rock salt strontium oxide
functional: optB88-vdW
elastic constant C33: 183 GPa
elastic constant C44: 53.8 GPa
elastic constant C66: 53.8 GPa
experimental value: C44 55.6 GPa (298 K)

rutile manganese(II) fluoride (space group No. 136)
functional: r2SCANh
elastic constant C33: 174 GPa
elastic constant C44: 29.8 GPa
elastic constant C66: 74.6 GPa
experimental value: C33 165.3 GPa (295 K, average of earlier room-temperature measurements), C44 30.9 GPa (rutile, single crystal, resonance frequency), C66 74.42 GPa (single crystal, 200 K, ultrasonic velocity)

NdScO3 (neodymium scandate) (space group No. 62)
functional: HSEsol
elastic constant C33: 310 GPa
elastic constant C44: 93.8 GPa
elastic constant C66: 113 GPa

Nb1 Rh3 (space group No. 221)
functional: DFT (PBE)
elastic constant C33: 401 GPa
elastic constant C44: 182 GPa
elastic constant C66: 182 GPa

monoclinic neodymium phosphate
functional: PBE+D3
elastic constant C33: 189 GPa
elastic constant C44: 54.6 GPa
elastic constant C66: 51.3 GPa

Ca2N (dicalcium nitride) (space group No. 166)
functional: PBE+D3
elastic constant C33: 61.5 GPa
elastic constant C44: 4.3 GPa
elastic constant C66: 38.3 GPa

C14 TiCr2 (space group P63/mmc)
functional: vdW-DF2
elastic constant C33: 263 GPa
elastic constant C44: 44.8 GPa
elastic constant C66: 73.1 GPa

chalcopyrite copper gallium telluride (space group No. 122)
functional: PBE0
elastic constant C33: 77.0 GPa
elastic constant C44: 36.5 GPa
elastic constant C66: 36.1 GPa

Al3 H3 Mn2 O14 Si3 (space group No. 11)
functional: optB88-vdW
elastic constant C33: 269 GPa
elastic constant C44: 58.5 GPa
elastic constant C66: 86.7 GPa

hauerite (manganese disulfide)
functional: PBE+D3
elastic constant C33: 377 GPa
elastic constant C44: 83.2 GPa
elastic constant C66: 83.2 GPa

fluorite calcium fluoride
functional: PBE+D3
elastic constant C33: 160 GPa
elastic constant C44: 30.7 GPa
elastic constant C66: 30.7 GPa
experimental value: C44 33.8 GPa (fluorite, single crystal, 295.5 K, adiabatic), C66 33.8 GPa (fluorite, single crystal)

calcite-type cadmium carbonate
functional: r2SCAN+rVV10
elastic constant C33: 109 GPa
elastic constant C44: 38.3 GPa
elastic constant C66: 47.4 GPa

rock-salt TiC (space group Fm-3m)
functional: RPBE
elastic constant C33: 482 GPa
elastic constant C44: 166 GPa
elastic constant C66: 166 GPa
experimental value: C44 178.8 GPa

spinel MnV2O4
functional: MS2
elastic constant C33: 223 GPa
elastic constant C44: 68.7 GPa
elastic constant C66: 68.7 GPa

matlockite-type barium fluorochloride
functional: vdW-DF3-opt2
elastic constant C33: 68.6 GPa
elastic constant C44: 20.9 GPa
elastic constant C66: 26.2 GPa
experimental value: C33 65.6 GPa (sound velocities), C44 20.4 GPa (sound velocities), C66 23.8 GPa (sound velocities)

Yb2Ti2O7 (space group Fd-3m)
functional: DFT-LDA
elastic constant C33: 356 GPa
elastic constant C44: 101 GPa
elastic constant C66: 101 GPa